DFT results

Calculations on Cd3ZnS3Se (Pm) with Stillinger-Weber (force field) (remark: without LO-TO splitting) yield a highest Γ-point phonon frequency of 427 1/cm. Calculations on Zn2HgSeTe2 (I-4m2) with MACE-MPA-0 (machine-learned potential) yield an elastic modulus C44 of 23.52 GPa, a Poisson's ratio (Hill) of 0.327, an isotropic aggregate VP of 3.247 km/s, a transverse elastic wave velocity in the polycrystal of 1.645 km/s and a Debye temperature from elastic constants of 176.8 K. With PBEsol, we obtain for WBiO4 (I41/a) an atomic volume of 13.5 Å3/atom. With PET-OMat-S+D3(BJ) (machine-learned potential), we obtain for tetragonal ScInAl2N4 (P4/mmm, #123) a Voigt–Reuss–Hill shear modulus of 147.1 GPa, an E_VRH of 357.4 GPa, an elastic modulus C11 of 432.8 GPa, an elastic modulus C12 of 59.71 GPa, an elastic modulus C13 of 136.5 GPa and an elastic modulus C33 of 347.6 GPa. With rigid-ion Morse (force field), we obtain for cubic perovskite BaTiO3 (+2% strain along the [001] axis, no transverse cell relaxation) an energy difference ΔE with respect to the unstrained lattice of 3.409 meV/atom and a σ (uniaxial, tension positive) of 4.124 GPa. With PBE, we obtain for hexagonal Cu2BiBr (P-6m2, #187) a crystallographic density Dx of 8.104 g/cm^3, an average nearest-neighbor distance ⟨dNN⟩ of 2.780 angstrom, a unit-cell parameter a of 3.684 angstrom, a lattice constant c of 7.250 angstrom and a mean distance d_avg of the 7 nearest atoms from the Cu site of 2.900 angstrom. With LDA, we obtain for trigonal InBAs2 (P3m1, #156) a formation energy of 0.28 eV/atom. Calculations on InP ((110) plane strained biaxially by -1.2%) with PBE yield an energy difference ΔE with respect to the unstrained lattice of 3.301 meV/atom and a ⟨σ∥⟩ (tension positive) of -1.494 GPa. Calculations on monoclinic HfTiSi2 (P2_1/m, #11) ((001) plane strained biaxially by -1.6%) with LDA yield an average DOS within approximately ±0.2 eV of the Fermi level of 0.279 states/eV per atom. Calculations on tetragonal TaTiC2 (P4/mmm, #123) (+0.8% axial strain in the [100] direction) with PBEsol yield a lattice constant c of 4.355 angstrom, a crystallographic density Dx of 9.969 g/cm^3, an average nearest-neighbor distance ⟨dNN⟩ of 2.178 angstrom, a minimum first-shell distance around Ti of 2.178 angstrom, a longest Ti bond length in the first coordination shell of 2.199 angstrom and a mean lateral strain ε_lat of -0.175 %. Calculations on trigonal NiAl (P-3m1, #164) with r2SCAN+rVV10 yield an average DOS within approximately ±0.2 eV of the Fermi level of 0.667 states/eV per atom and a mean Fermi speed of 3.908 10⁵ m/s. Calculations on monoclinic Al2SiO5 (C2/c, #15) with PBEsol yield an atomic volume of 8.5 Å3/atom. In the lab, Al2SiO5 (P-1) shows a volume of 9.19 Å³/atom (diffraction). Calculations on Cu with EAM (force field) yield an atomic volume of 11.8 Å3/atom. Measurements on it find a volume of 11.50 Å³/atom (diffraction). With PET-OMat-S+D3(BJ) (machine-learned potential), we obtain for orthorhombic AlB5As6 (Amm2, #38) a formation energy of 0.55 eV/atom. With PBE+D4, we obtain for rhombohedral Bi2Se3 (R-3m) a softest optical mode frequency at q = 0 (negative if unstable) of 43.50 1/cm. With PBEsol, we obtain for rhombohedral NaSbTe2 (R-3m, #166) (+2.4% axial strain in the [0001] direction) a calculated minimum vertical band gap of 1.084 eV. Experimentally, unstrained NaSbTe2 (alloy, Fm-3m) has a band gap of 0.47 eV.